r2SCAN+rVV10 gives Mg6ZnAlSbTe7 [Pm] a magnetic moment of 0.00 μB/atom.
r2SCAN meta-GGA gives Au1 In1 Th1 [F-43m, #216] a magnetic moment of 0.00 μB/atom.
HSE06+D3 predicts that tungsten(IV) sulfide (WS<sub>2</sub>) [R3m, #160] has a volume of 16.7 Å³/atom. Measurements on WS2 (R3m) find a volume of 17.74 Å³/atom (diffraction).
the study of a defect in HSE06 (with r2SCAN+rVV10's lattice and size correction) gives a selenium-on-arsenic substitution in As2 Be4 O1 [R-3, #148] a Se's donor level below the conduction-band bottom, by HSE06 of 0.78 eV, a defect's acceptor level by HSE06, above the valence-band top of 1.58 eV and a defect's deepest level by HSE06, from the nearer band edge of 0.78 eV.
r2SCAN meta-GGA gives the (321) surface of Y4Ge3 [I-43d] a surface energy of 1.30 J/m2.
r2SCAN meta-GGA predicts that Fe3O3(AsO4) [R3m] has a shear modulus of 52 GPa and a Young's modulus of 140 GPa.
HSE06 hybrid DFT predicts that zinc metavanadate (ZnV<sub>2</sub>O<sub>6</sub>) [Ccce, #68] has a calculated band gap of 2.81 eV. When ZnV2O6 (C2/m) is measured, the band gap is 2.09 eV (powder, diffuse reflectance).
r2SCAN meta-GGA gives Ba1 C9 O6 Zr12 [P4/mmm, #123] a calculated band gap of 0.00 eV.
r2SCAN meta-GGA predicts that Au2 Nb1 Os2 Ti2 [I4/mmm, #139] has a volume of 15.9 Å³/atom.
r2SCAN meta-GGA gives N13 Ta8 [Pm, #6] a density of 9.95 g/cm³, an energy above competing phases of 32 meV/atom, a cohesive energy of 7.24 eV/atom and a states at Fermi level of 0.07 per eV per atom.
r2SCAN+U+rVV10 gives the (11-2) surface of cupric dichromate (CuCr<sub>2</sub>O<sub>7</sub>) [C2/c, #15] a surface energy of 0.39 J/m2.
r2SCAN+rVV10 gives Ag1 Li1 P2 S6 [C2/m, #12] a shear modulus of 9 GPa and a Young's modulus of 25 GPa.
r2SCAN+rVV10 gives CuSiTe [P-3m1] a magnetic moment of 0.00 μB/atom.
r2SCAN meta-GGA gives Hf4 Li1 O39 Sc1 Zr15 [P1, #1] a formation energy of -3.66 eV/atom.
r2SCAN meta-GGA gives Mo9 Sb4 Ta4 [C2/m, #12] a magnetic moment of 0.00 μB/atom.
r2SCAN meta-GGA predicts that the (01-12) surface of L11 NiCu [R-3m] has a surface energy of 1.89 J/m2.